Calculated properties

With r²SCAN, we obtain for C15 HfMo2 (under uniaxial strain of -0.5% in the [110] direction) a volume of 18 Å³ per atom. Measurements on unstrained HfMo2 (Fd-3m) find a volume of 17.90 Å³/atom (diffraction).
With GGA-PBE, we obtain for K2MnPI (No. 46) (remark: not the ground state) an energy of formation of -0.6 eV per atom.